Computed values

[rev-vdW-DF2] ordered GaTe0.5Se0.5 [R3m], -2.4% biaxial strain in the (0001) plane: cell volume per atom = 27 Å3/atom
[PBE+D3(BJ)] ReV3S4Se4 [P-6m2]: cell volume per atom = 18 Å3/atom
[DFT (PBE)] TlSbTe2 [P4/mmm]: cell volume per atom = 31 Å3/atom [measured: TlSbTe2 (R-3m): volume = 32.93 Å³/atom (diffraction)]
[rev-vdW-DF2] AlB5As6 [Pm]: cell volume per atom = 15 Å3/atom